Simulation summary

AlB₇N₈ (space group Cm, #8), under 2 GPa by GLLB-SC => theoretical band gap 3.70 eV
CsYMoWO₈ (space group P3m1, #156), lattice parameters set to CsScMoWO₈ values by DFT (PBE) => theoretical band gap 4.17 eV
PbMgO2, sheet by r2SCAN+rVV10 => theoretical band gap 2.76 eV
Cu2ScAlO4 (space group P-3m1) by DFT (r2SCAN) => theoretical band gap 2.20 eV
ordered InAs₀.₅P₀.₅ (space group P3m1, #156), (0001)-plane biaxial strain: +1% by B3PW91 => theoretical band gap 0.95 eV
Ta5NbC3N3 (space group Imm2) by DFT (r2SCAN) => theoretical band gap 0.00 eV
Na₈Ti₃SnO₁₂ (space group C2, #5), under 2 GPa by HSE03 => theoretical band gap 4.49 eV
ordered Sn₀.₅Ge₀.₂₅Si₀.₂₅ (space group P-4m2, #115), under 1.5 GPa by DFT (PBEsol) (remark: doubtful: the gap is so narrow that the bands may be crossed or inverted) => theoretical band gap 0.06 eV
ordered Ge₀.₇₅Si₀.₂₅O₂ (space group P2/m, #10), +2.4% equibiaxial strain in (010), other strain components zero by HSE06@PBE => theoretical band gap 3.47 eV
BiTaTe₂Se₂ (space group P3m1, #156) by DFT-LDA => theoretical band gap 0.00 eV
TaWAs₂Cl₂ (space group P-6m2, #187), under 2 GPa by r2SCAN+D3(BJ) => theoretical band gap 0.00 eV
Li₂HOCl (space group Pnma, #62) by PBE0 => theoretical band gap 7.71 eV
HgCd₂O₃ (space group Cm, #8) by DFT (PBEsol) => theoretical band gap 0.00 eV
Li₂TaSbO₆ (space group R3, #146) by DFT (PBE) => theoretical band gap 2.52 eV
Cr3Te4 (space group C2/m), spins ferromagnetic by hybrid DFT (HSE06) => theoretical band gap 0.00 eV
ZnBi₂Te₄, sheet by HSE06@PBE => theoretical band gap 0.91 eV
boron thiophosphate (space group I222, #23), (001)-plane biaxial strain: +2.4% by HSE06@PBE => theoretical band gap 3.14 eV [observed: unstrained BPS4 (alloy, Ibam): band gap 3.3 eV (UV-vis-NIR spectroscopy)]
CrMoO6 (space group P21/m) by AM05 => theoretical band gap 1.36 eV
ordered In₀.₅Ga₀.₂₅Al₀.₂₅As (space group Pm, #6) by hybrid DFT (HSE06) => theoretical band gap 0.87 eV
ordered Cd₀.₅Zn₀.₅Te (space group Pmn2₁, #31), (001)-plane biaxial strain: -1% by HSE06@PBE => theoretical band gap 1.62 eV
ordered GeTe₀.₇₅S₀.₂₅, sheet by LDA (VWN) => theoretical band gap 0.91 eV
rutile hafnium(IV) oxide by HSE06@PBE => theoretical band gap 5.74 eV [observed: HfO2 (phase not stated): band gap 5.8 eV (approximate value)]
h-BN (space group P63/mmc), -2.25% biaxial strain in the (0001) plane by PBE0 => theoretical band gap 5.73 eV [observed: unstrained BN (hexagonal, P63/mmc): band gap 6.4 eV (approximate)]
Mg₂Pb₃S₄Se (space group Imm2, #44) by rev-vdW-DF2 => theoretical band gap 0.80 eV